Computed values

Zn2HgSSe2 [P3m1, trigonal]
functional: HSE06
lattice constant a: 4.063 Å
lattice constant c: 10.07 Å

α-SnSe
functional: r2SCAN+rVV10
lattice constant a: 11.51 Å
lattice constant b: 4.116 Å
lattice constant c: 4.587 Å
measured: a = 11.516, b = 4.151, c = 4.446 Å (295 K, powder XRD, on the paper's own axes)

monoclinic Ga2S3 [Cc], Na substituting for Ga (site 1 of 2), 25% Na
functional: HSE06
lattice constant a: 11.35 Å
lattice constant b: 6.982 Å
lattice constant c: 6.804 Å
mean distance from the doped site to its 4 nearest neighbours: 2.891 Å
change in volume per atom: 5.714 %

B3 BeTe, As on the Be site, 1 of 27 replaced
functional: r2SCAN
lattice constant a: 5.693 Å
mean distance from the doped site to its 4 nearest neighbours: 2.772 Å
change in volume per atom: 1.836 %

Rh3W [P63/mmc, hexagonal], La on the W site, 1 of 6 replaced
functional: r2SCAN
lattice constant a: 5.511 Å
lattice constant c: 4.414 Å
mean distance from the doped site to its 12 nearest neighbours: 2.828 Å
change in volume per atom: 3.356 %

Ag2PdPt5 [C2/m, monoclinic]
functional: r2SCAN
lattice constant a: 5.538 Å
lattice constant b: 5.538 Å
lattice constant c: 8.649 Å

In5N2PAs2 [Cm, monoclinic], S on the As site, 1 of 6 replaced
functional: r2SCAN
lattice constant a: 6.786 Å
lattice constant b: 20.15 Å
lattice constant c: 3.947 Å
mean distance from the doped site to its 4 nearest neighbours: 2.620 Å
change in volume per atom: 0.054 %

W2Nb [P-3m1, trigonal]
functional: r2SCAN
lattice constant a: 4.529 Å
lattice constant c: 5.561 Å
density: 15.49 g/cm³
mean distance to the nearest neighbour: 2.759 Å
shortest distance between two atoms: 2.743 Å

NpOI [P4/nmm, tetragonal], Te on the I site, 1 of 8 replaced
functional: rVV10
lattice constant a: 4.054 Å
mean distance from the doped site to its 17 nearest neighbours: 3.808 Å
change in volume per atom: -0.625 %

CuPtPS2 [Cmc21, orthorhombic], Au on the Pt site, 1 of 6 replaced
functional: r2SCAN
lattice constant a: 3.714 Å
lattice constant b: 15.73 Å
lattice constant c: 5.766 Å
mean distance from the doped site to its 6 nearest neighbours: 2.499 Å
change in volume per atom: 1.504 %

MoAlCN [P3m1, trigonal]
functional: r2SCAN
lattice constant a: 3.121 Å
lattice constant c: 5.607 Å

Ag2Au [Fddd, orthorhombic], Cu on the Ag site (next to 8 Ag and 4 Au), 1 of 16 replaced
functional: r2SCAN
lattice constant a: 5.883 Å
lattice constant b: 5.885 Å
lattice constant c: 23.77 Å
mean distance from the doped site to its 12 nearest neighbours: 2.851 Å
change in volume per atom: -1.270 %

Al4Ni2PtCo [P4mm, tetragonal]
functional: r2SCAN
lattice constant a: 2.893 Å
lattice constant c: 11.79 Å
density: 8.064 g/cm³
mean distance to the nearest neighbour: 2.497 Å
shortest distance between two atoms: 2.453 Å

V2In2O7 [C2/m, monoclinic]
functional: PBEsol
lattice constant a: 6.319 Å
lattice constant b: 9.149 Å
lattice constant c: 5.135 Å
density: 5.038 g/cm³
mean distance to the nearest neighbour: 1.852 Å
β of the conventional cell: 100.0 °

AuPd4Ca5 [P4/mmm, tetragonal]
functional: r2SCAN
lattice constant a: 3.540 Å
lattice constant c: 17.48 Å

HRhS2, sheet
functional: r2SCAN
lattice constant a: 3.545 Å
lattice constant b: 4.636 Å
height between the outermost atoms: 6.108 Å

ScLuO2 [R-3m, rhombohedral], S on the O site, 3.12% S doping
functional: r2SCAN
lattice constant a: 3.477 Å
lattice constant c: 18.46 Å
mean distance from the doped site to its 4 nearest neighbours: 2.501 Å
change in volume per atom: 1.579 %

AgCo [P-3m1, trigonal], Cd on the Ag site (site 3 of 3), 4.17% Cd doping
functional: PBEsol
lattice constant a: 2.683 Å
lattice constant c: 26.34 Å
mean distance from the doped site to its 12 nearest neighbours: 2.774 Å
change in volume per atom: 0.339 %

L12 Al3Ti [Pm-3m, cubic], W on the Ti site, 6.25% W doping
functional: r2SCAN
lattice constant a: 3.953 Å
mean distance from the doped site to its 12 nearest neighbours: 2.784 Å
change in volume per atom: -0.241 %

In4As3Sb [P-4m2]
functional: r2SCAN
lattice constant a: 4.427 Å
lattice constant c: 12.34 Å

Pd2YSi2 [I4/mmm, tetragonal], Pt on the Pd site, 5.56% Pt doping
functional: r2SCAN
lattice constant a: 4.136 Å
lattice constant c: 9.923 Å
mean distance from the doped site to its 4 nearest neighbours: 2.447 Å
change in volume per atom: 0.050 %

In2TeSe [R-3m, rhombohedral], S on the Se site, 1 of 7 replaced
functional: r2SCAN
lattice constant a: 4.284 Å
lattice constant c: 20.76 Å
mean distance from the doped site to its 6 nearest neighbours: 2.894 Å
change in volume per atom: -0.716 %

AgZr2S4 [Fd-3m, cubic]
functional: r2SCAN
lattice constant a: 10.72 Å

hexagonal TiZnO3, Si on the Zn site, 1 of 8 replaced
functional: PBEsol
lattice constant a: 5.047 Å
lattice constant c: 13.72 Å
mean distance from the doped site to its 6 nearest neighbours: 1.846 Å
change in volume per atom: -1.716 %